Task: estimate the MACE-MPA-0+D3(BJ) (machine-learned potential) result for LaYS3 [P3m1].
Answer: mean atomic volume 24 Å³/atom

Task: estimate the GFN1-xTB (tight binding) result for InGaN2 [R3m] (+1.5% biaxial strain in the (0001) plane).
Answer: mean atomic volume 15 Å³/atom

Q: What does GGA-PBEsol give for rhombohedral In2MgO6Zn2 [R3m] (under biaxial strain of +1.6% in the (0001) plane)?
A: The strain energy is 5.186 meV per atom and the mean in-plane normal stress in the tension-positive convention is 4.154 GPa.

Task: estimate the DFT-LDA result for rhombohedral N5Sc4Y [R-3m] (remark: doubtful: it includes the strain energy of another functional's geometry).
Answer: formation energy from the elements -2.3 eV/atom

Q: What does GGA-PBE give for orthorhombic GeO6Si2 [C222] (under biaxial strain of -1.2% in the (001) plane)?
A: The strain energy is 1.547 meV per atom and the mean in-plane normal stress in the tension-positive convention is -1.389 GPa.

Task: estimate the MACE-MPA-0 (machine-learned potential) result for orthorhombic IrPtW2 [Pmm2].
Answer: mean atomic volume 15 Å³/atom

In the lab, NW (phase not stated) shows a density of 15940 kg/m³.
Task: estimate the GGA-PBE result for hexagonal NW [P63/mmc].
Answer: a 2.855 Å, c 11.59 Å, density ρ 16.05 g/cm³, mean nearest-neighbour distance 2.176 Å, shortest bond length from W to its first coordination sphere 2.157 Å and longest W bond length in the first coordination shell 2.234 Å

Q: What does TPSS give for monoclinic ordered IrNiSi0.5Ge1.5 [Pm] (P = 16 GPa) (remark: doubtful: the k-mesh, or the interpolation on it, may be too coarse)?
A: The DOS within ~0.2 eV of EF is 0.342 states/eV per atom.

Q: What does GGA-PBE give for rhombohedral CFK3O3 [R-3c] (under biaxial strain of -2% in the (10-10) plane)?
A: The strain energy is 2.061 meV per atom and the mean in-plane normal stress in the tension-positive convention is -0.956 GPa.

Q: What does GGA-PBE give for Sn3Ge3N8 [Pm]?
A: The mean atomic volume is 15 Å³/atom.

Task: estimate the SevenNet-l3i5 (machine-learned potential) result for rhombohedral ordered PbZr0.5Hf0.5O3 [R3m] (remark: without LO-TO splitting).
Answer: highest phonon wavenumber at q = 0 (without LO–TO splitting) 769 1/cm

Task: estimate the HSE result for monoclinic As4CaMgZn4 [P2/m].
Answer: theoretical smallest valence-to-conduction band gap at the same k-point 0.915 eV

Q: What does r2SCAN+rVV10 give for orthorhombic MoRu3Si3V2 [Amm2] (with the lattice vectors of Ta2MoRu3Si3)?
A: The theoretical Eg is 0.0 eV.

Experiment gives unstrained HfS2 (P-3m1) a band gap of 1.96 eV (indirect).
Q: What does AM05 give for trigonal HfS2 [P-3m1] (with the lattice vectors of HfSe2)?
A: The theoretical Eg is 1.2 eV.

Task: estimate the GGA-PBEsol result for SnSiC2 [R3m].
Answer: reciprocal of the direction-averaged inverse hole effective mass 0.402 m0, shear modulus (VRH average) 117.1 GPa, VRH-averaged elastic modulus E 285.5 GPa, elastic stiffness c11 342.5 GPa and elastic stiffness c12 88.78 GPa

When Ca2O4Ru (Pbca) is measured, the ordered moment is 1.3 μB (for Ru, by neutron diffraction, on a powder).
Task: estimate the optB88-vdW result for orthorhombic Ca2O4Ru [Cmce].
Answer: DOS within ~0.4 eV of EF 0.423 states/eV per atom, spin polarisation near the Fermi level -16.51 % and maximum site-projected spin moment 0.979 Bohr magnetons

Task: estimate the rSCAN result for tetragonal C2Hf3In2Sr3 [P-4m2] (remark: doubtful: it includes the strain energy of another functional's geometry).
Answer: formation energy from the elements -0.1 eV/atom

Task: estimate the DFT-LDA result for cristobalite-type AsBO4 (under biaxial strain of +3% in the (110) plane).
Answer: strain energy 8.000 meV per atom and mean in-plane normal stress in the tension-positive convention 3.792 GPa

Q: What does HSE give for a sheet of H2ZnO2 (+1% biaxial strain in its plane)?
A: The VBM depth below vacuum is 5.1 eV.

Q: What does r²SCAN give for tetragonal N11Si6Y3 [P4bm] (under biaxial strain of +3% in the (001) plane)?
A: The a is 10.20 Å, the c is 4.797 Å, the density ρ is 3.925 g/cm³, the mean nearest-neighbour distance is 1.828 Å, the shortest bond length from Si to its first coordination sphere is 1.702 Å and the longest Si bond length in the first coordination shell is 1.772 Å.

Task: estimate the GGA-PBE result for Hf4ZrC5 [I4/mmm] (-0.75% biaxial strain in the (001) plane).
Answer: εzz (z normal to the (001) plane) 0.310 %

Q: What does GGA-PBE give for HfZrO4 [C2/m]?
A: The shortest distance between zirconium and a neighbouring atom is 2.207 Å.

Q: What does GGA-PBEsol give for wurtzite MgO [P63mc] (at 1.5 GPa)?
A: The dilatation ΔV/V is -7.529 %.

Task: estimate the r²SCAN result for monoclinic ordered Hf0.5Ti0.5C [C2/m].
Answer: a 10.54 Å, b-axis lattice constant 3.183 Å, c 5.504 Å, density ρ 9.141 g/cm³, mean nearest-neighbour distance 2.216 Å and β angle of the conventional unit cell 99.94 degrees